According to r²SCAN, Zn3Pb2SiP6 (space group #5) has an E_f of -0.18 eV per atom. At the r²SCAN+rVV10 level, Sn3BiSbSe6 (space group #149) shows an E_f of -0.32 eV per atom. At the r²SCAN level, YScO2S (space group #99) shows an E_f of -3.42 eV per atom. Experimentally, AlPO4 (P3221) has a formation enthalpy of -1734 kJ/mol (298.15 K, HF solution calorimetry of Juza et al.). According to RPA@r²SCAN, AlPO4 (space group Cmmm) has an E_f of -2.57 eV per atom. According to HSE, Ti3NbC3N (space group #38) (remark: doubtful: it includes the strain energy of another functional's geometry) has an E_f of -1.16 eV per atom. At the GGA-PBEsol level, ZnInF5 (space group #15) shows an E_f of -2.38 eV per atom. According to r²SCAN+rVV10, Cu2HgSiSeTe3 (space group #8) (remark: doubtful: it includes the strain energy of another functional's geometry) has an E_f of -0.17 eV per atom. According to optPBE-vdW, La3In2Si (space group P-3m1) has an E_f of -0.52 eV per atom.